Calculated properties

[HSE06] FeSi-type GeRu, uniaxial strain ε = +1% along [110]: computed Eg^dir = 0.709 eV; vs lab value: unstrained GeRu (B20 cubic, P213): band gap 0.15 eV (ceramic, electrical resistivity)
[PET-OMat-S (machine-learned potential)] PbSnS2 [C2/m]: V/N = 26 Å^3/atom
[PBEsol] La3S8Y [P1]: density ρ = 4.343 g/cm³, mean nearest-neighbour (NN) spacing = 2.557 Å, unit-cell edge length a = 4.821 Å, lattice constant b = 8.244 Å, c = 8.419 Å, La-site bond length averaged over the 7 nearest neighbours = 2.906 Å
[r²SCAN+D3(BJ)] 2H-WS2 [P63/mmc]: unit-cell edge length a = 3.169 Å, c = 12.40 Å, density ρ = 7.640 g/cm³, mean nearest-neighbour (NN) spacing = 2.405 Å, shortest W–neighbor distance in the first coordination shell = 2.405 Å, longest W bond length in the first coordination shell = 2.405 Å; vs lab value: a = 3.16 Å (2H), density 7.5 g/cm³ (tungstenite, hexagonal, 283 K)
[r2SCAN] ordered Sr2BO3Br0.5Cl0.5 [P3m1]: computed bandgap = 3.7 eV
[r²SCAN+rVV10] S4SnW [Cm]: density ρ = 5.705 g/cm³, mean nearest-neighbour (NN) spacing = 2.442 Å, unit-cell edge length a = 12.11 Å, lattice constant b = 3.361 Å, c = 6.253 Å, interaxial angle β in the conventional cell = 99.88 deg
[HSE06] CuOPdSb [P4/nmm], cell parameters taken from PdCuAsO: computed bandgap = 0.0 eV
[optB86b-vdW] HfTe2 [R-3m]: lowest optical phonon frequency at Γ (imaginary shown as negative) = 90.54 cm^-1